Computed values

According to r²SCAN, TmTaO4 (space group P2/c) (remark: 4f moments left out) has a magnetic moment per atom of 0.00 Bohr magnetons per atom.
At the r²SCAN level, hexagonal tantalum disilicide shows a magnetic moment per atom of 0.00 Bohr magnetons per atom.
At the r²SCAN+rVV10 level, RbTiO2F (space group P4/mmm) shows a magnetic moment per atom of 0.00 Bohr magnetons per atom.
At the r²SCAN level, Li7VN4 (lithium nitridovanadate) (space group I-42m) shows a magnetic moment per atom of 0.00 Bohr magnetons per atom.
At the HSE level, KBaYF6 (space group P-6) shows a magnetic moment per atom of 0.00 Bohr magnetons per atom.
At the HSEsol level, Cs2MgBrCl3 (space group Pnma) shows a magnetic moment per atom of 0.00 Bohr magnetons per atom.
According to r²SCAN+rVV10, LuBiCl6 (space group P21/m) has a magnetic moment per atom of 0.00 Bohr magnetons per atom.
According to r²SCAN+D4, (POBr3)(Br2) (space group P21/m) has a magnetic moment per atom of 0.00 Bohr magnetons per atom.
At the r²SCAN level, U2O3 (uranium sesquioxide) (space group P-3m1) shows a magnetic moment per atom of 0.00 Bohr magnetons per atom.
At the r²SCAN level, EuV2Os4Si2 (space group I4/mmm) shows a magnetic moment per atom of 0.00 Bohr magnetons per atom.
According to r²SCAN+U, KAgNi2F6 (potassium silver nickel fluoride) (space group Pmc2_1) has a magnetic moment per atom of 0.00 Bohr magnetons per atom.
At the r²SCAN level, CoPd3 (space group P63/mmc) shows a magnetic moment per atom of 0.81 Bohr magnetons per atom. Experimentally, CoPd3 (alloy, Fm-3m) has a saturation moment per atom of 0.85 μB (magnetic induction).
According to GGA-PBE, Cs2Tl7I9 (cesium thallium iodide) (space group Fmmm) has a magnetic moment per atom of 0.00 Bohr magnetons per atom.
At the r²SCAN+D4 level, SbCl2F3 (space group Cm) shows a magnetic moment per atom of 0.00 Bohr magnetons per atom.
According to r²SCAN, TiF4 (titanium tetrafluoride) (space group I4/mmm) has a magnetic moment per atom of 0.00 Bohr magnetons per atom.
At the r²SCAN+rVV10 level, CoCrS2 (cobalt chromium sulfide) (space group R3m) shows a magnetic moment per atom of 0.25 Bohr magnetons per atom.
At the r²SCAN+U+rVV10 level, Li2MnF4 (lithium manganese fluoride) (space group C2/c) (remark: the magnetic order is undecided) shows a magnetic moment per atom of 0.71 Bohr magnetons per atom.
At the r²SCAN+D4 level, MoSeI (space group F-43m) shows a magnetic moment per atom of 0.00 Bohr magnetons per atom.
At the GGA-PBE level, intermetallic LiSc2Sn2 (space group P4/mbm) shows a magnetic moment per atom of 0.00 Bohr magnetons per atom.
According to r²SCAN+U, Sr2Fe2O5 (space group I4/mmm) has a magnetic moment per atom of 0.00 Bohr magnetons per atom.
According to r²SCAN, KLaMg7As6 (potassium lanthanum magnesium arsenide) (space group P312) has a magnetic moment per atom of 0.00 Bohr magnetons per atom.
According to r²SCAN+U, Be2CrF7 (beryllium chromium fluoride) (space group R-3) has a magnetic moment per atom of 0.30 Bohr magnetons per atom.
According to r²SCANh, Be2AsN3 (space group Cmc2_1) has a magnetic moment per atom of 0.00 Bohr magnetons per atom.
According to r²SCAN, LiTa2MoH6 (lithium tantalum molybdenum hydride) (space group C2/m) has a magnetic moment per atom of 0.00 Bohr magnetons per atom.